Ca5Si2N6 (C2/m) by DFT (r2SCAN) => atomic volume 14 Å3/atom [experiment: volume 14.34 Å³/atom (293 K, diffraction)]